DFT-PBE gives Pb3Th (space group Pm-3m, #221) a volume per atom of 29.8 A^3/atom. Experiment gives it a volume of 28.61 Å³/atom (diffraction). r2SCAN+rVV10 predicts that Hg3Cu2Cl8 (space group R-3m, #166) has a volume per atom of 23.1 A^3/atom. DFT (r2SCAN) predicts that AlPO4 (space group Cmcm) has a volume per atom of 9.7 A^3/atom. In the lab, AlPO4 (P3121) shows a volume of 12.86 Å³/atom (diffraction). r2SCAN+rVV10 predicts that KSiHS (space group Pnma, #62) has a volume per atom of 21.7 A^3/atom. r2SCAN+rVV10 gives PaTl3Se4 (space group I-43m, #217) a volume per atom of 30.6 A^3/atom. DFT (r2SCAN) predicts that ZrGeTe (space group P4/nmm, #129) has a volume per atom of 23.9 A^3/atom. Experimentally, it has a volume of 21.42 Å³/atom (diffraction). DFT (r2SCAN) gives Al6AcBa (space group Amm2, #38) a volume per atom of 25.1 A^3/atom. r2SCAN+rVV10 gives ZrGaSe (space group I4/mmm, #139) a volume per atom of 19.0 A^3/atom.